Task: estimate the r²SCAN+rVV10 result for Cd₇Se₆Cl₂ in Pm (remark: or more).
Answer: hole effective mass in the heaviest direction 50 m₀

Q: What does r²SCAN give for Hg₂GeO₄ in Fddd?
A: The hole effective mass in the heaviest direction is 6.61 m₀, the splitting between the top two valence bands at the VBM is 0.31 eV, the minimum energy separation to the next conduction band for states near the CBM is 2.68 eV, the minimum VB1–VB2 splitting over states near the VBM is 0.00 eV, the splitting between the spin-up and spin-down conduction band minima is 0.00 eV and the energy separation between the VBM and the opposite-spin valence band edge is 0.00 eV.

Task: estimate the r²SCAN+rVV10 result for Al₂Ge₂Te₅ in P3̄m1.
Answer: hole effective mass in the heaviest direction 10.82 m₀, splitting between the top two valence bands at the VBM 0.93 eV, minimum energy separation to the next conduction band for states near the CBM 0.38 eV, minimum VB1–VB2 splitting over states near the VBM 0.48 eV and mean valence-band hole mass parallel to the layers 0.47 m₀

Task: estimate the r²SCAN result for TlCrS2 in R3m.
Answer: hole effective mass in the heaviest direction 1.52 m₀, splitting between the top two valence bands at the VBM 0.83 eV, minimum energy separation to the next conduction band for states near the CBM 1.37 eV and minimum VB1–VB2 splitting over states near the VBM 0.70 eV

Q: What does r²SCAN+rVV10 give for In₃AsSe₂I₂ in Imm2 (remark: or more)?
A: The hole effective mass in the heaviest direction is 50 m₀.

Q: What does r²SCAN give for Pb2LuSbO6 in R3?
A: The hole effective mass in the heaviest direction is 1.87 m₀, the splitting between the top two valence bands at the VBM is 0.60 eV, the minimum energy separation to the next conduction band for states near the CBM is 1.20 eV and the minimum VB1–VB2 splitting over states near the VBM is 0.15 eV.

Q: What does r²SCAN give for aluminum tantalum oxide (AlTaO₄) in P2/c?
A: The hole effective mass in the heaviest direction is 3.60 m₀, the splitting between the top two valence bands at the VBM is 0.04 eV, the minimum energy separation to the next conduction band for states near the CBM is 0.00 eV, the minimum VB1–VB2 splitting over states near the VBM is 0.00 eV, the average effective mass of the heavier carrier is 2.03 m₀ and the heavier-to-lighter carrier mean effective mass ratio is 1.51.

Task: estimate the r²SCAN result for rock-salt YN in Fm-3m.
Answer: hole effective mass in the heaviest direction 0.505 m₀ and splitting between the top two valence bands at the VBM 0.00 eV

Q: What does r²SCAN give for MgGeO₃ in C2/m?
A: The hole effective mass in the heaviest direction is 5.32 m₀, the splitting between the top two valence bands at the VBM is 0.46 eV, the minimum energy separation to the next conduction band for states near the CBM is 1.86 eV, the minimum VB1–VB2 splitting over states near the VBM is 0.16 eV, the splitting between the spin-up and spin-down conduction band minima is 0.00 eV and the energy separation between the VBM and the opposite-spin valence band edge is 0.00 eV.

Q: What does r²SCAN give for 2H-ZnS?
A: The hole effective mass in the heaviest direction is 1.479 m₀ and the splitting between the top two valence bands at the VBM is 0.00 eV.
When it is measured, the hole mass is 0.49 m_e (in the basal plane, top).

Q: What does r²SCAN give for calcium aluminum tin nitride (CaAlSnN₃) in R3m?
A: The hole effective mass in the heaviest direction is 10.67 m₀, the splitting between the top two valence bands at the VBM is 0.41 eV, the smallest direct gap between the first and second conduction bands near the band edge is 1.90 eV, the minimum VB1–VB2 splitting over states near the VBM is 0.00 eV, the splitting between the spin-up and spin-down conduction band minima is 0.00 eV and the energy separation between the VBM and the opposite-spin valence band edge is 0.00 eV.

Task: estimate the PBE result for vanadium iron phosphide (VFeP) in F4̄3m.
Answer: hole effective mass in the heaviest direction 1.09 m₀, valence-band DOS effective mass 4.46 m₀, splitting between the top two valence bands at the VBM 0.00 eV, minimum VB1–VB2 splitting over states near the VBM 0.00 eV and electron Fermi surface complexity factor 2.8

Q: What does r²SCAN give for gallium chromium sulfide (GaCr₃S₆) in R3?
A: The hole effective mass in the heaviest direction is 1.59 m₀, the splitting between the top two valence bands at the VBM is 0.23 eV, the minimum energy separation to the next conduction band for states near the CBM is 0.22 eV and the minimum VB1–VB2 splitting over states near the VBM is 0.14 eV.

Task: estimate the r²SCAN+rVV10 result for NaNbS2 in P63/mmc.
Answer: hole effective mass in the heaviest direction 0.76 m₀, splitting between the top two valence bands at the VBM 0.92 eV, minimum energy separation to the next conduction band for states near the CBM 0.58 eV, minimum VB1–VB2 splitting over states near the VBM 0.62 eV, splitting between the spin-up and spin-down conduction band minima 0.00 eV and energy separation between the VBM and the opposite-spin valence band edge 0.00 eV

Q: What does r²SCAN+rVV10 give for thallium vanadium oxide (Tl₄V₂O₇) in P3̄m1?
A: The hole effective mass in the heaviest direction is 1.21 m₀, the splitting between the top two valence bands at the VBM is 0.95 eV, the minimum energy separation to the next conduction band for states near the CBM is 0.00 eV, the minimum VB1–VB2 splitting over states near the VBM is 0.86 eV, the splitting between the spin-up and spin-down conduction band minima is 0.00 eV and the energy separation between the VBM and the opposite-spin valence band edge is 0.00 eV.

Task: estimate the r²SCAN+rVV10 result for rubidium palladium sulfide (Rb₄PdS) in I4₁/amd.
Answer: hole effective mass in the heaviest direction 2.39 m₀, splitting between the top two valence bands at the VBM 0.78 eV, minimum energy separation to the next conduction band for states near the CBM 0.53 eV, minimum VB1–VB2 splitting over states near the VBM 0.66 eV and average effective mass of the heavier carrier 1.62 m₀

Task: estimate the r²SCAN result for thallium aluminum oxide (TlAlO₂) in I4̄2d.
Answer: hole effective mass in the heaviest direction 5.44 m₀, splitting between the top two valence bands at the VBM 0.52 eV, minimum energy separation to the next conduction band for states near the CBM 1.10 eV and minimum VB1–VB2 splitting over states near the VBM 0.37 eV

Q: What does r²SCAN+rVV10 give for AlTeI in Pnnm?
A: The hole effective mass in the heaviest direction is 7.57 m₀, the splitting between the top two valence bands at the VBM is 0.05 eV, the minimum energy separation to the next conduction band for states near the CBM is 0.00 eV, the minimum VB1–VB2 splitting over states near the VBM is 0.00 eV and the avg. intralayer electron eff. mass is 0.27 m₀.

Q: What does r²SCAN give for MoTeSe in P6₃mc?
A: The hole effective mass in the heaviest direction is 1.86 m₀, the splitting between the top two valence bands at the VBM is 0.43 eV, the minimum energy separation to the next conduction band for states near the CBM is 0.44 eV, the minimum VB1–VB2 splitting over states near the VBM is 0.07 eV and the mean intralayer effective mass of holes with the r²SCAN functional is 0.94 m₀.

Task: estimate the r²SCAN+rVV10 result for Ge₃As₂S₃ in Pmn2₁ (remark: or more).
Answer: hole effective mass in the heaviest direction 50 m₀

Task: estimate the r²SCAN result for Ruddlesden-Popper Sr₂SnO₄ in I4/mmm.
Answer: hole effective mass in the heaviest direction 2.51 m₀, splitting between the top two valence bands at the VBM 0.42 eV, minimum energy separation to the next conduction band for states near the CBM 1.75 eV, minimum VB1–VB2 splitting over states near the VBM 0.26 eV, splitting between the spin-up and spin-down conduction band minima 0.00 eV and energy separation between the VBM and the opposite-spin valence band edge 0.00 eV

Q: What does r²SCAN+rVV10 give for Cs2TlAsI6 in R-3?
A: The hole effective mass in the heaviest direction is 0.13 m₀, the splitting between the top two valence bands at the VBM is 1.20 eV, the minimum energy separation to the next conduction band for states near the CBM is 0.00 eV, the minimum VB1–VB2 splitting over states near the VBM is 1.11 eV, the highest conduction- or valence-band effective mass m* in any direction is 0.32 m₀ and the maximum DOS mass md* of the two carrier types is 0.67 m₀.

Task: estimate the r²SCAN+rVV10 result for cesium platinum selenide (Cs₂Pt₃Se₄) in Fmmm.
Answer: hole effective mass in the heaviest direction 1.77 m₀, splitting between the top two valence bands at the VBM 0.53 eV, minimum energy separation to the next conduction band for states near the CBM 0.30 eV, minimum VB1–VB2 splitting over states near the VBM 0.32 eV and average effective mass of the heavier carrier 1.02 m₀

Q: What does r²SCAN+rVV10 give for Ag₂ZnTeI₂ in P3m1 (remark: or more)?
A: The hole effective mass in the heaviest direction is 50 m₀.

Q: What does r²SCAN give for sodium tantalum oxide (NaTaO₂) in P6₃/mmc?
A: The hole effective mass in the heaviest direction is 0.99 m₀, the splitting between the top two valence bands at the VBM is 0.67 eV, the minimum energy separation to the next conduction band for states near the CBM is 0.20 eV, the minimum VB1–VB2 splitting over states near the VBM is 0.42 eV and the average effective mass of the heavier carrier is 1.34 m₀.

Task: estimate the r²SCAN+rVV10 result for thallium chloride (TlCl) in Cmcm.
Answer: hole effective mass in the heaviest direction 0.81 m₀, splitting between the top two valence bands at the VBM 0.41 eV, minimum energy separation to the next conduction band for states near the CBM 0.58 eV and minimum VB1–VB2 splitting over states near the VBM 0.11 eV
In experiments on TlCl (CsCl structure, Pm-3m), the hole mass is 0.98 m_e (along perpendicular, polaron mass, X point).

Task: estimate the r²SCAN+rVV10 result for AuI in I41/amd.
Answer: hole effective mass in the heaviest direction 0.79 m₀, splitting between the top two valence bands at the VBM 0.00 eV, minimum energy separation to the next conduction band for states near the CBM 0.61 eV, minimum VB1–VB2 splitting over states near the VBM 0.00 eV, highest conduction- or valence-band effective mass m* in any direction 0.79 m₀ and maximum DOS mass md* of the two carrier types 1.23 m₀

Task: estimate the r²SCAN result for defect chalcopyrite CdIn2Te4 in I-4.
Answer: hole effective mass in the heaviest direction 0.59 m₀, splitting between the top two valence bands at the VBM 0.00 eV, minimum energy separation to the next conduction band for states near the CBM 0.51 eV and minimum VB1–VB2 splitting over states near the VBM 0.00 eV

Task: estimate the r²SCAN+rVV10 result for sodium zinc gallium telluride (NaZn₂GaTe₄) in I4̄2m.
Answer: hole effective mass in the heaviest direction 0.74 m₀, splitting between the top two valence bands at the VBM 0.08 eV, minimum energy separation to the next conduction band for states near the CBM 1.08 eV, minimum VB1–VB2 splitting over states near the VBM 0.02 eV, splitting between the spin-up and spin-down conduction band minima 0.00 eV and energy separation between the VBM and the opposite-spin valence band edge 0.00 eV

Task: estimate the r²SCAN result for lead mercury bromide (Pb₂HgBr₆) in R3̄.
Answer: hole effective mass in the heaviest direction 2.48 m₀, splitting between the top two valence bands at the VBM 0.24 eV, minimum energy separation to the next conduction band for states near the CBM 0.86 eV, minimum VB1–VB2 splitting over states near the VBM 0.04 eV, larger of mean me* and mean mh* at the r²SCAN level 3.50 m₀ and heavier-to-lighter carrier mean effective mass ratio (r2SCAN) 1.52

Q: What does r²SCAN+rVV10 give for Ga₂GeS₄ in P2?
A: The hole effective mass in the heaviest direction is 1.54 m₀, the splitting between the top two valence bands at the VBM is 1.45 eV, the minimum energy separation to the next conduction band for states near the CBM is 0.46 eV and the minimum direct VB1–VB2 splitting near the VBM is 1.11 eV.

Q: What does r²SCAN+rVV10 give for indium gallium aluminum antimonide (InGa₂AlSb₄) in Pmn2₁?
A: The hole effective mass in the heaviest direction is 1.64 m₀, the splitting between the top two valence bands at the VBM is 0.16 eV, the minimum energy separation to the next conduction band for states near the CBM is 0.08 eV, the minimum VB1–VB2 splitting over states near the VBM is 0.10 eV, the average effective mass of the heavier carrier is 0.31 m₀ and the contrast between the preferred directions of electrons and holes is 15.2.